## NiPS₃ (nickel phosphorus trisulfide) (space group No. 12), +2.4% uniaxial strain along [010]
PBE+D3(BJ) results
remark: not the ground state
spin polarization near E_F: -1.50 %
maximum spin magnetic moment on a single atom: 1.192 Bohr magnetons
strain-induced change in total energy: 3.924 meV per atom
uniaxial normal stress (compression negative): 2.979 GPa
experiment: unstrained NiPS3 (monoclinic layered honeycomb, C2/m): ordered moment = 1.05 μB (for Ni, quoted from earlier experiment)

## hafnium ruthenium vanadium nitride (Hf₂Ru₂VN₅) (space group No. 139)
DFT-LDA results
spin polarization near E_F: 21.31 %
maximum spin magnetic moment on a single atom: 0.517 Bohr magnetons